Formula  Symmetry  System  Theory  Remark  Result  lab value
tetragonal Nb4Mn5Al intermetallic  P4/mmm  (110) face, 6.4 Å thick  DFT (r2SCAN)  -  net moment 0.80 μB per atom  -
TlCdCrCl6  P312  (11-20) surface, 9.7 Å film  DFT-PBEsol  -  net moment 0.33 μB per atom  -
silver ferrite  -  film with its surfaces parallel to the (001) planes, thickness t ≈ 10 Å (ordered-cell indices), Na substitution at the outermost Ag sites  optPBE-vdW  -  work function 3.43 eV  -
orthorhombic Rh6CuAl5 intermetallic  Cmmm  -  PET-MAD-S 1.6 (machine-learned potential)  -  energy of formation -1.01 eV per atom  -
tetragonal TiNb2Mo5 intermetallic  I4/mmm  -  r2SCAN+rVV10  doubtful: it includes the strain energy of another functional's geometry  energy of mixing from Ti3Mo5 and Nb3Mo5 in the Im-3m structure -6.089 meV/atom  -
rhombohedral gadolinium nickelate  R-3c  gadolinium-site titanium, 1 of 8 replaced  DFT-PBEsol  -  substitution energy 1.49 eV  -
monoclinic lithium cuprate  C2/m  -  optPBE-vdW  -  calculated widest gap near the Fermi level 1.553 eV; calculated gap between filled and empty levels 0.000 eV  -
tetragonal Co4Ni3Ag intermetallic  P-4m2  neutral nickel monovacancy (next to 4 Ag, 4 Co and 4 Ni), 32-atom cell, μi = μi(pure element)  SevenNet-l3i5 (machine-learned potential)  -  defect formation energy 0.34 eV  -
Np2Rh2In  P4/mbm  (100) surface, 3.7 Å film  hybrid DFT (HSE06)  doubtful: it includes the strain energy of another functional's geometry  surface energy 1.00 J/m²  -
tetragonal Ta5W3 intermetallic  P4/mmm  tantalum-site zirconium (site 3 of 3), 1 of 20 replaced  r2SCAN+SOC  -  substitution energy 0.80 eV  -
CaIrO3-type magnesium metagermanate  -  germanium-site arsenic, 1 of 6 replaced  hybrid DFT (HSE06)  -  calculated widest gap near the Fermi level 2.892 eV; calculated gap between filled and empty levels 0.000 eV  undoped MgGeO3 (Pbca): optical gap = 5.68 eV (polycrystal, 295 K, diffuse reflectance)
tetragonal NiCu2Al3 intermetallic  P4/mmm  copper-site gold, 1 of 8 replaced  MS-B86bl  doubtful: it includes the strain energy of another functional's geometry  substitution energy -0.26 eV  -
La3Ru2Sn7  P2/m  Al substituting for Sn (site 2 of 4), 1 in 14  BEEF-vdW  doubtful: it includes the strain energy of another functional's geometry  substitution energy 0.27 eV  -
hexagonal Nb2NiAl3 intermetallic  P6_3/mmc  neutral aluminum monovacancy, 36-atom cell, μi = μi(pure element)  DFT (r2SCAN)  -  defect formation energy 3.39 eV  -
orthorhombic BaMg2O3 (barium magnesium oxide)  Immm  (100) face, 3.5 Å thick  DFT (LDA)  doubtful: it includes the strain energy of another functional's geometry  surface energy 1.26 J/m²  -
hexagonal LaAg3Zn2 intermetallic  P6_3/mmc  -  DFT (r2SCAN)  -  density of states within about 0.4 eV of the Fermi level 0.466 states/eV per atom  -